Within DFT (PBEsol), Ni2AuPb [Fm-3m] (on the lattice of Ni2AuSn) is found to have a net magnetic moment μ of 0.0 μB/atom. Within DFT (PBE), BeCo2O3 [Imm2] (-1% biaxial strain in the (001) plane) is found to have a net magnetic moment μ of 0.0 μB/atom. Within DFT (PBE), Ru3Ir2Co [C2/m] is found to have a net magnetic moment μ of 0.1 μB/atom. Within vdW-DF-cx, MnFe2Co2Ni7 [P-4m2] is found to have a net magnetic moment μ of 1.3 μB/atom. Within RPBE, cubic RbNiF3 (on the lattice of KNiF3) is found to have a net magnetic moment μ of 0.0 μB/atom. In experiments on unstrained RbNiF3 (6H, P63/mmc), the saturation moment per atom is 0.152 μB. Within DFT (PBEsol), CeRuPO [P4/nmm] (at 5 GPa) is found to have a net magnetic moment μ of 0.1 μB/atom. Experimentally, CeRuPO (tetragonal ZrCuSiAs type, P4/nmm) at ambient pressure has a saturation moment per atom of 0.3 μB (single crystal, in a saturating field, in the basal plane, magnetization). Within optB88-vdW, Co2Pt3PdNi2 [Pmm2] (-1% biaxial strain in the (100) plane) is found to have a net magnetic moment μ of 0.8 μB/atom. FeMn2Pt [Pmmm] was studied in DFT (PBEsol) (remark: not the ground state; doubtful), where its net magnetic moment μ equals 0.5 μB/atom. Within PBE+U, CaCoB3O7 [Cmme] is found to have a net magnetic moment μ of 0.0 μB/atom. Within DFT (PBEsol), TiCrNb2N4 [P3m1] (at 2.5 GPa) is found to have a net magnetic moment μ of 0.2 μB/atom. CoAg [P-6m2] was studied in DFT (r2SCAN), where its net magnetic moment μ equals 0.9 μB/atom. Within optB88-vdW, CdFeOS [R3m] (-1% uniaxial strain along [0001]) is found to have a net magnetic moment μ of 0.9 μB/atom. Li2Fe3TeO8 [P63mc] (+4.5% biaxial strain in the (0001) plane) was studied in DFT (PBE), where its net magnetic moment μ equals 1.0 μB/atom. Within DFT (LDA), CrMoN2 [R-3m] (on the lattice of CrNbN2) is found to have a net magnetic moment μ of 0.5 μB/atom. Within DFT (PBE), VAlO3 [Pnma] is found to have a net magnetic moment μ of 0.4 μB/atom. Within DFT (PBE), ZrTi2TaVN5 [Imm2] (-4.5% uniaxial strain along [001], other dimensions held) is found to have a net magnetic moment μ of 0.1 μB/atom. TaMnPb2Si2 [C2/m] was studied in optB88-vdW, where its net magnetic moment μ equals 0.5 μB/atom. BiRuAl2O6 [R3] (at 5 GPa) was studied in DFT (r2SCAN), where its net magnetic moment μ equals 0.1 μB/atom. Within DFT (r2SCAN), GdAu3Al7 [R-3c] is found to have a net magnetic moment μ of 0.6 μB/atom. Ni [I4/mmm] was studied in PW91, where its net magnetic moment μ equals 0.0 μB/atom. When Ni (Fm-3m) is measured, the saturation moment per atom is 0.6 μB (bulk). BaMnAsCl [Cm] was studied in hybrid DFT (HSE06), where its net magnetic moment μ equals 0.0 μB/atom. Within DFT (PBEsol), Pb2HfRuO6 [Fm-3m] (+2.25% uniaxial strain along [110], other dimensions held) is found to have a net magnetic moment μ of 0.2 μB/atom. Within DFT (PBEsol), Tl2MnGeTe4 [I-42m] (-1.2% biaxial strain in the (001) plane) is found to have a net magnetic moment μ of 0.0 μB/atom. Within WC, CoFe [R-3m] is found to have a net magnetic moment μ of 2.1 μB/atom. Measurements on CoFe (phase not stated) find a saturation moment per atom of 2.4 μB (293 K).